Q: What does PBE give for LaYTa2O8 (P2) (+0.5% [010] uniaxial strain)?
A: The lattice constant a is 5.237 Å, the lattice constant b is 5.699 Å, the lattice constant c is 5.419 Å, the density is 7.417 g/cm³, the mean distance to the nearest neighbour is 2.005 Å and the shortest distance from La to its first shell of neighbours is 2.399 Å.

Q: What does PBEsol give for PTaO4 (Cmmm)?
A: The lattice constant a is 6.482 Å, the lattice constant b is 6.554 Å, the lattice constant c is 2.668 Å, the density is 8.085 g/cm³, the mean distance to the nearest neighbour is 1.765 Å and the shortest distance from O to its first shell of neighbours is 1.658 Å.

Task: estimate the LDA result for Ge3Si3N8 (C2) (+1.2% [001] uniaxial strain).
Answer: lattice constant a 9.351 Å, lattice constant b 6.574 Å, lattice constant c 6.622 Å, density 4.776 g/cm³, mean distance to the nearest neighbour 1.757 Å and shortest distance from Si to its first shell of neighbours 1.727 Å

Q: What does r²SCAN+D3(BJ) give for Hf2TiSe4Te2 (P3m1) (+2.4% biaxial strain in the (0001) plane)?
A: The lattice constant a is 3.842 Å, the lattice constant c is 18.88 Å, the density is 6.717 g/cm³, the mean distance to the nearest neighbour is 2.690 Å, the shortest distance from Ti to its first shell of neighbours is 2.570 Å and the longest distance from Ti to its first shell of neighbours is 2.825 Å.

Task: estimate the PBE result for TiSi2C3 (I-4m2) (biaxial ε∥ = -1%, (001) plane).
Answer: lattice constant a 3.133 Å, lattice constant c 13.78 Å, density 3.439 g/cm³, mean distance to the nearest neighbour 1.919 Å, shortest distance from Ti to its first shell of neighbours 2.023 Å and longest distance from Ti to its first shell of neighbours 2.023 Å

Q: What does PBEsol give for LaFeO3 (R-3c) (under 12 GPa)?
A: The lattice constant a is 5.328 Å, the lattice constant c is 12.86 Å, the density is 7.650 g/cm³, the mean distance to the nearest neighbour is 1.999 Å, the shortest distance from O to its first shell of neighbours is 1.887 Å and the longest distance from O to its first shell of neighbours is 1.887 Å.
When LaFeO3 (orthorhombic perovskite, Pbnm setting, Pnma) at ambient pressure is measured, the density is 6.656 g/cm³ (X-ray density).

Q: What does PBE+U give for K2Tb2Mn2O7 (P-3m1)?
A: The lattice constant a is 6.155 Å and the lattice constant c is 8.401 Å.

Task: estimate the PBE result for BaPbSn2O6 (I-42m) (biaxial ε∥ = +3%, (001) plane).
Answer: lattice constant a 6.021 Å, lattice constant c 8.235 Å, density 7.542 g/cm³, mean distance to the nearest neighbour 2.236 Å, shortest distance from O to its first shell of neighbours 2.059 Å and longest distance from O to its first shell of neighbours 2.150 Å

Task: estimate the PBE result for HfVSi4 (Amm2) (under 20 GPa).
Answer: lattice constant a 3.519 Å, lattice constant b 3.455 Å, lattice constant c 12.97 Å, density 7.198 g/cm³, mean distance to the nearest neighbour 2.451 Å and shortest distance from V to its first shell of neighbours 2.495 Å

Task: estimate the PBEsol result for BaCaTi2O6 (Imm2).
Answer: lattice constant a 5.559 Å, lattice constant b 7.802 Å, lattice constant c 5.648 Å, density 5.005 g/cm³ and mean distance to the nearest neighbour 2.020 Å

Q: What does r2SCAN give for HfNb2Mo3N6 (P3m1) (-1.5% [1-100] uniaxial strain)?
A: The lattice constant a is 2.883 Å, the lattice constant c is 17.31 Å, the density is 9.714 g/cm³, the mean distance to the nearest neighbour is 2.194 Å, the shortest distance from Mo to its first shell of neighbours is 2.176 Å and the longest distance from Mo to its first shell of neighbours is 2.198 Å.

Q: What does PBE give for a sheet of GeSb2SeTe3?
A: The lattice constant a is 4.200 Å, the mean distance to the nearest neighbour is 2.950 Å and the height between the outermost atoms is 10.88 Å.

Q: What does PBEsol give for a two-dimensional structure of Re2SSe3?
A: The lattice constant a is 3.080 Å, the lattice constant b is 5.828 Å, the mean distance to the nearest neighbour is 2.439 Å and the height between the outermost atoms is 3.549 Å.

Q: What does PBEsol give for K3ZnH5 (I4/mcm)?
A: The lattice constant a is 7.347 Å, the lattice constant c is 10.99 Å, the density is 2.101 g/cm³, the mean distance to the nearest neighbour is 2.116 Å, the shortest distance from Zn to its first shell of neighbours is 1.643 Å and the longest distance from Zn to its first shell of neighbours is 1.643 Å.
Experimentally, it has a = 7.582, c = 11.167 Å (diffraction).

Task: estimate the PBE result for BaNi4Cu5Ge4 (I4/mcm).
Answer: lattice constant a 8.246 Å and lattice constant c 12.06 Å

Q: What does PBEsol give for Pb3HgSnS5 (I4mm) (under 2 GPa)?
A: The lattice constant a is 4.076 Å, the lattice constant c is 28.41 Å, the density is 7.746 g/cm³ and the mean distance to the nearest neighbour is 2.751 Å.

Q: What does PBE give for PtNiGe2 (Pmc21) (-0.5% [100] uniaxial strain)?
A: The lattice constant a is 3.580 Å, the lattice constant b is 6.070 Å, the lattice constant c is 5.620 Å, the density is 10.85 g/cm³, the mean distance to the nearest neighbour is 2.426 Å and the shortest distance from Pt to its first shell of neighbours is 2.470 Å.

Q: What does PBEsol give for Pb2ZrNbO6 (P4/mmm)?
A: The lattice constant a is 5.786 Å, the lattice constant c is 4.094 Å, the density is 8.416 g/cm³, the mean distance to the nearest neighbour is 2.191 Å, the shortest distance from Pb to its first shell of neighbours is 2.893 Å and the longest distance from Pb to its first shell of neighbours is 2.894 Å.

Q: What does PBEsol give for Sc2AgGeN4 (P-6m2)?
A: The lattice constant a is 3.591 Å, the lattice constant c is 9.136 Å, the density is 5.313 g/cm³, the mean distance to the nearest neighbour is 2.032 Å, the shortest distance from Ag to its first shell of neighbours is 2.073 Å and the longest distance from Ag to its first shell of neighbours is 2.073 Å.

Q: What does PBE+U give for CsScFeF6 (Imma)?
A: The lattice constant a is 7.512 Å, the lattice constant b is 7.812 Å and the lattice constant c is 10.99 Å.

Task: estimate the PBEsol result for WMo4As4P (Cm) (biaxial ε∥ = +2.4%, (001) plane).
Answer: lattice constant a 14.73 Å, lattice constant b 3.371 Å, lattice constant c 6.494 Å, density 9.320 g/cm³, mean distance to the nearest neighbour 2.497 Å and shortest distance from P to its first shell of neighbours 2.438 Å

Q: What does PBE give for rock-salt YSb?
A: The lattice constant a is 6.194 Å, the density is 5.889 g/cm³ and the mean distance to the nearest neighbour is 3.097 Å.
In experiments on YSb (Fm-3m), a = 6.165 Å (single crystal, 293 K, single-crystal X-ray diffraction) and the density is 5.97 g/cm³ (cubic).

Task: estimate the r2SCAN result for Ti4PtNi3Si4 (Pm) (biaxial ε∥ = +2.4%, (001) plane).
Answer: lattice constant a 6.338 Å, lattice constant b 3.764 Å, lattice constant c 6.966 Å, density 6.744 g/cm³, mean distance to the nearest neighbour 2.422 Å and shortest distance from Si to its first shell of neighbours 2.281 Å

Q: What does r²SCAN+D3(BJ) give for 2H-WSSe (under 1 GPa)?
A: The lattice constant a is 3.223 Å, the lattice constant c is 12.53 Å, the density is 8.685 g/cm³, the mean distance to the nearest neighbour is 2.446 Å and the mean distance from the W site to its 6 nearest neighbours is 2.465 Å.